formula; symmetry; case; theory; remark; maximum zone-center phonon frequency (no LO-TO splitting) [1/cm]; experiment
Ag2SnSTe2; P3m1; -; DFT (PBEsol); without LO-TO splitting; 196; -
rock-salt RbF; Fm-3m; +1% uniaxial strain along [110]; DFT (PBEsol); without LO-TO splitting; 149; unstrained RbF (Fm-3m): highest zone-centre phonon 156 cm⁻¹ (far-infrared reflection)
AlMoIrRh; Pmmm; -; DFT (PBEsol); without LO-TO splitting; 318; -
Ag3Rh3Ir6Al4; Cm; -; DFT (PBEsol); without LO-TO splitting; 359; -